Formula, Symmetry, Case, Theory, Remark, Result, observed
ordered Ga₀.₅In₀.₅Bi, "P3m1, no. 156", -, PET-MAD-S 1.6 (machine-learned potential), -, shear modulus (Hill average) 17.81 GPa; Young's modulus (Hill average) 46.07 GPa; elastic constant C11 63.48 GPa; elastic constant C12 27.63 GPa; elastic constant C13 19.47 GPa; elastic constant C33 74.82 GPa, -
C₇Hf₅Zr₂, "I4/mmm, no. 139", -, PET-OMAD-S (machine-learned potential), -, shear modulus (Hill average) 151.9 GPa; Young's modulus (Hill average) 371.4 GPa; elastic constant C11 420.5 GPa; elastic constant C12 166.6 GPa; elastic constant C13 82.57 GPa; elastic constant C33 504.7 GPa, -
Ba₃HfO₇Sn, "I4mm, no. 107", -, MACE-MPA-0 (machine-learned potential), -, shear modulus (Hill average) 63.92 GPa; Young's modulus (Hill average) 162.4 GPa; elastic constant C11 215.4 GPa; elastic constant C12 61.73 GPa; elastic constant C13 72.64 GPa; elastic constant C33 214.4 GPa, -
zinc-blende CHf, -, -, DFT (LDA), -, shear modulus (Hill average) 21.88 GPa; Young's modulus (Hill average) 63.00 GPa; elastic constant C11 179.1 GPa; elastic constant C12 170.6 GPa; elastic constant C44 54.33 GPa, "CHf (Fm-3m): shear modulus = 193 GPa (300 K), Young's modulus = 424.4 GPa (298 K, density 11.94 g/cm3)"
Au, "Fm-3m, no. 225", -, PET-OMAD-S (machine-learned potential), -, shear modulus (Hill average) 17.56 GPa; Young's modulus (Hill average) 50.83 GPa; elastic constant C11 176.5 GPa; elastic constant C12 152.9 GPa; elastic constant C44 22.92 GPa, "shear modulus = 28.5 GPa (polycrystal, hard-drawn), Young's modulus = 78 GPa (293 K), C11 = 191 GPa (fcc), C12 = 162 GPa (cubic, single crystal, 298 K, adiabatic), C44 = 42 GPa (fcc)"
B₂NP, "R3m, no. 160", -, PET-OMAD-S (machine-learned potential), -, shear modulus (Hill average) 174.6 GPa; Young's modulus (Hill average) 414.4 GPa; elastic constant C11 406.4 GPa; elastic constant C12 91.65 GPa; elastic constant C13 102.9 GPa; elastic constant C33 611.0 GPa, -
Al₂As₃NSc₂, "I4/mmm, no. 139", -, MACE-MPA-0 (machine-learned potential), -, shear modulus (Hill average) 49.43 GPa; Young's modulus (Hill average) 125.2 GPa; elastic constant C11 183.6 GPa; elastic constant C12 64.07 GPa; elastic constant C13 44.62 GPa; elastic constant C33 140.8 GPa, -
Al₂BaHfO₆, "P4/mmm, no. 123", -, MACE-MPA-0 (machine-learned potential), -, shear modulus (Hill average) 89.83 GPa; Young's modulus (Hill average) 231.0 GPa; elastic constant C11 274.2 GPa; elastic constant C12 174.1 GPa; elastic constant C13 106.7 GPa; elastic constant C33 298.6 GPa, -
NbO₃Pb, "Pm-3m, no. 221", cell parameters taken from BaNbO₃, PET-OMAD-S (machine-learned potential), -, shear modulus (Hill average) 56.64 GPa; Young's modulus (Hill average) 153.2 GPa; elastic constant C11 313.1 GPa; elastic constant C12 101.9 GPa; elastic constant C44 36.34 GPa; Poisson's ratio (Hill average) 0.352, -
ordered Mg₀.₅Cd₀.₅Al₂O₄, "F-43m, no. 216", -, MACE-MPA-0 (machine-learned potential), -, shear modulus (Hill average) 74.37 GPa; Young's modulus (Hill average) 195.4 GPa; elastic constant C11 228.7 GPa; elastic constant C12 148.4 GPa; elastic constant C44 112.2 GPa; Poisson's ratio (Hill average) 0.314, -
Lu2O3, R-3, -, r2SCAN+D3(BJ), -, shear modulus (Hill average) 76.82 GPa; Young's modulus (Hill average) 194.0 GPa; elastic constant C11 296.3 GPa; elastic constant C12 115.2 GPa; elastic constant C13 70.22 GPa, "Lu2O3 (Ia-3): Young's modulus = 178 GPa (ceramic); Lu2O3 (Mn2O3 type, Ia-3): shear modulus = 69.31 GPa (polycrystal, 293 K, 96% dense, resonance)"
AgNO₃, "R-3c, no. 167", cell parameters taken from NaNO₃, DFT (LDA), -, shear modulus (Hill average) 10.91 GPa; Young's modulus (Hill average) 31.24 GPa; elastic constant C11 123.1 GPa; elastic constant C12 93.03 GPa; elastic constant C13 72.58 GPa, -
NiPd, "P-6m2, no. 187", -, PET-OMat-S (machine-learned potential), -, shear modulus (Hill average) 55.28 GPa; Young's modulus (Hill average) 150.3 GPa; elastic constant C11 259.1 GPa; elastic constant C12 142.5 GPa; elastic constant C13 130.4 GPa; elastic constant C33 286.1 GPa, -
CsF₆InPb₂, "R3, no. 146", -, SevenNet-0 (machine-learned potential), -, shear modulus (Hill average) 5.83 GPa; Young's modulus (Hill average) 15.66 GPa; elastic constant C11 33.98 GPa; elastic constant C12 24.91 GPa; elastic constant C13 11.48 GPa; elastic constant C33 14.00 GPa, -
NbO₄W, "P-42₁m, no. 113", -, CHGNet 0.3.0 (machine-learned potential), doubtful: it relaxed to a cell whose proportions differ from the given one's by over 8%, shear modulus (Hill average) 40.63 GPa; Young's modulus (Hill average) 112.7 GPa; elastic constant C11 177.9 GPa; elastic constant C12 150.9 GPa; elastic constant C13 151.9 GPa; elastic constant C33 260.1 GPa, -
Ni₂PdPt, "R-3m, no. 166", -, EAM (force field), -, shear modulus (Hill average) 55.97 GPa; Young's modulus (Hill average) 152.0 GPa; elastic constant C11 270.3 GPa; elastic constant C12 143.8 GPa; elastic constant C13 122.3 GPa; elastic constant C33 282.8 GPa, -
zinc-blende Si₀.₅Ge₀.₅, "F-43m, no. 216", -, GFN1-xTB (tight binding), -, shear modulus (Hill average) 39.14 GPa; Young's modulus (Hill average) 100.3 GPa; elastic constant C11 114.4 GPa; elastic constant C12 57.32 GPa; elastic constant C44 48.35 GPa, -
Mg₂O₆SnZr, "P4/mmm, no. 123", -, MACE-MPA-0 (machine-learned potential), -, shear modulus (Hill average) 64.23 GPa; Young's modulus (Hill average) 170.7 GPa; elastic constant C11 255.4 GPa; elastic constant C12 163.3 GPa; elastic constant C13 88.34 GPa; elastic constant C33 305.8 GPa, -
Sr2HfTaO6, P4/mmm, -, MACE-MPA-0 (machine-learned potential), -, shear modulus (Hill average) 78.34 GPa; Young's modulus (Hill average) 202.7 GPa; elastic constant C11 261.1 GPa; elastic constant C12 142.4 GPa; elastic constant C13 85.27 GPa; elastic constant C33 324.9 GPa, -
LaLuO₃, "P3m1, no. 156", cell parameters taken from LaScO₃, DFT-r2SCAN, -, shear modulus (Hill average) 47.38 GPa; Young's modulus (Hill average) 130.2 GPa; elastic constant C11 268.1 GPa; elastic constant C12 191.3 GPa; elastic constant C13 124.2 GPa, -
HfN₃Ti₂, "P-3m1, no. 164", -, PET-MAD-S 1.6 (machine-learned potential), -, shear modulus (Hill average) 147.9 GPa; Young's modulus (Hill average) 368.5 GPa; elastic constant C11 423.9 GPa; elastic constant C12 130.2 GPa; elastic constant C13 166.9 GPa; elastic constant C33 398.9 GPa, -
wurtzite MgSe, P63mc, -, MACE-MPA-0+D3(BJ) (machine-learned potential), -, shear modulus (Hill average) 16.34 GPa; Young's modulus (Hill average) 44.25 GPa; elastic constant C11 74.50 GPa; elastic constant C12 43.72 GPa; elastic constant C13 36.20 GPa; elastic constant C33 74.94 GPa, -
CdSe, "P3₂21, no. 154", -, PBE+D3(BJ), -, shear modulus (Hill average) 17.48 GPa; Young's modulus (Hill average) 41.54 GPa; elastic constant C11 40.24 GPa; elastic constant C12 3.04 GPa; elastic constant C13 14.31 GPa, "CdSe (P63mc): shear modulus = 15.3 GPa, Young's modulus = 42 GPa"
ordered GaP₀.₅Sb₀.₅, "P-4m2, no. 115", -, DFT-PBEsol, -, shear modulus (Hill average) 38.89 GPa; Young's modulus (Hill average) 97.29 GPa; elastic constant C11 125.6 GPa; elastic constant C12 23.06 GPa; elastic constant C13 46.03 GPa; elastic constant C33 104.6 GPa, -
CdS, P63mc, on the lattice of CdSe, DFT-r2SCAN, -, shear modulus (Hill average) 19.19 GPa; Young's modulus (Hill average) 48.05 GPa; elastic constant C11 59.74 GPa; elastic constant C12 21.62 GPa; elastic constant C13 15.95 GPa, "unstrained CdS (P63mc): shear modulus = 15 GPa, Young's modulus = 41 GPa (polycrystal, 298 K), C13 = 51 GPa; unstrained CdS (hexagonal, P63mc): C12 = 52.08 GPa (single crystal, 298 K); unstrained CdS (wurtzite, P63mc): C11 = 84.3 GPa"
rhombohedral GeTe, -, -, vdW-DF-cx, -, shear modulus (Hill average) 37.85 GPa; Young's modulus (Hill average) 92.27 GPa; elastic constant C11 109.3 GPa; elastic constant C12 22.33 GPa; elastic constant C13 39.10 GPa, "shear modulus = 23.4 GPa (ultrasonic pulse-echo time of flight), Young's modulus = 50.9 GPa (resonant ultrasound spectroscopy at room temperature)"
Lu2Si2O7, P21/m, -, MACE-MPA-0+D3(BJ) (machine-learned potential), -, shear modulus (Hill average) 70.36 GPa; Young's modulus (Hill average) 177.4 GPa; Poisson's ratio (Hill average) 0.261; longitudinal speed of sound in a polycrystal 5.825 km/s; transverse speed of sound in a polycrystal 3.314 km/s; elastic Debye temperature 476.3 K, "Lu2Si2O7 (beta (type C), C2/m): Young's modulus = 198 GPa (ceramic, 300 K, nanoindentation)"
Na₂NbO₆Sb, "R-3, no. 148", -, SevenNet-0 (machine-learned potential), -, shear modulus (Hill average) 71.32 GPa; Young's modulus (Hill average) 181.6 GPa; Poisson's ratio (Hill average) 0.273; longitudinal speed of sound in a polycrystal 6.854 km/s; transverse speed of sound in a polycrystal 3.831 km/s; elastic Debye temperature 551.7 K, -
N₆NbW₃Zr₂, "P3m1, no. 156", -, MACE-MPA-0 (machine-learned potential), -, shear modulus (Hill average) 47.15 GPa; Young's modulus (Hill average) 132.9 GPa; elastic constant C11 355.4 GPa; elastic constant C12 289.7 GPa; elastic constant C13 183.8 GPa; elastic constant C33 259.9 GPa, -
Rb2Mg5Sn3, I4/mmm, -, PET-OMAD-S (machine-learned potential), -, shear modulus (Hill average) 11.47 GPa; Young's modulus (Hill average) 29.11 GPa; elastic constant C11 47.70 GPa; elastic constant C12 -0.98 GPa; elastic constant C13 17.37 GPa; elastic constant C33 26.53 GPa, -
NbO₄Ru, "Cmmm, no. 65", -, PET-OMat-S (machine-learned potential), -, shear modulus (Hill average) 78.18 GPa; Young's modulus (Hill average) 209.2 GPa; Poisson's ratio (Hill average) 0.338; longitudinal speed of sound in a polycrystal 7.190 km/s; transverse speed of sound in a polycrystal 3.556 km/s; elastic Debye temperature 525.8 K, -
fcc Al, -, -, PET-OMAD-S (machine-learned potential), -, shear modulus (Hill average) 37.25 GPa; Young's modulus (Hill average) 96.99 GPa; elastic constant C11 122.0 GPa; elastic constant C12 61.32 GPa; elastic constant C44 42.71 GPa, "shear modulus = 26.5 GPa (298 K), Young's modulus = 70 GPa (bulk), C11 = 108 GPa (fcc, single crystal, 298 K), C12 = 62.2 GPa (cubic, single crystal), C44 = 28.5 GPa (single crystal, 293 K, ultrasonic)"